Calculated properties

SG4 predicts that Na$_{3}$GaH$_{6}$ in Fm$\bar{3}$m, #225 has a direction-averaged hole mass m$_{h}$ (harmonic mean) of 0.774 m₀, a Hill shear modulus of 8.22 GPa, a Hill-averaged Young's modulus of 22.64 GPa, an elastic modulus C$_{11}$ of 44.29 GPa, an elastic modulus C$_{12}$ of 23.74 GPa and an elastic modulus C$_{44}$ of 7.08 GPa.

r²SCAN gives Cu$_{14}$ZnIn in P4/mmm, #123 a density of states within about 0.4 eV of the Fermi energy of 0.286 states/eV per atom.

r²SCAN predicts that Tl incorporated on the Cd sublattice (Tl$_{Cd}$) in Cd$_{2}$HgO$_{3}$ in R$\bar{3}$m, #166 (site fraction 1/8) has a substitution energy E$_{sub}$ of 1.28 eV.

GGA-PBEsol predicts that a neutral N vacancy (site 4 of 4) in Ta3Nb2CN4 in P3m1 (40-atom cell, from the pure elements) has a ΔE$_{f}$ of 4.34 eV.

HSE gives palladium monotelluride in R3m, #160 a theoretical bandgap energy of 0.00 eV. Experimentally, PdTe (P63/mmc) has a band gap of 0 eV (a metal, no gap).

r2SCAN+D3(BJ)-ATM gives the (11$\bar{2}$0) facet of MgTi$_{4}$InN$_{2}$ in P$\bar{6}$m2, #187 (film 4.6 angstroms in thickness) a work function of 3.58 eV.

HSE predicts that neutral Te on the Ga site (Te$_{Ga}$) (site 1 of 2) in In$_{5}$Ga$_{3}$Te$_{8}$ in I4/mmm, #139 (supercell of 32 atoms) has a density of states within about 0.4 eV of the Fermi energy of 0.342 states/eV per atom.

r2SCAN0 predicts that BaLaNO in Pmc2$_{1}$, #26 has a theoretical widest DOS gap near the Fermi level E$_{F}$ of 2.825 eV and a theoretical HOMO-LUMO energy gap ΔE$_{HL}$ of 2.825 eV.